First-principles data

galena (lead sulfide) (space group Fm3̄m, no. 225) (started as rocksalt) was studied in PW91, where its calculated electronic band gap equals 0.31 eV. Experiment gives it a band gap of 0.41 eV (bulk).

Within rVV10, fluorite-type silica is found to have a V/N of 8.2 A^3/atom. In the lab, SiO2 (P3121) shows a volume of 12.56 Å³/atom (diffraction).